First-principles data

1. MgPb2S2Se in No. 71: PBEsol volume 23.9 Å³/atom
2. Ta3Cu2 in I4/mmm: BEEF-vdW volume 16.1 Å³/atom
3. β-Bi2O3: PET-OMat-S (machine-learned potential) volume 18.7 Å³/atom; vs lab value: volume 16.91 Å³/atom (diffraction)
4. Sc4MgAg in No. 123: MACE-MPA-0 (machine-learned potential) volume 23.1 Å³/atom
5. LiCuAl2Se4 in I-4: HSE06 volume 22.4 Å³/atom
6. In3Al2P2Sb3 in No. 160: PET-OMAD-S (machine-learned potential) volume 28.5 Å³/atom
7. PtNiS4 in No. 12: r²SCAN+D3(BJ) volume 17.0 Å³/atom
8. Ta3Ru in Pm-3n: rMS-RPBEl volume 16.8 Å³/atom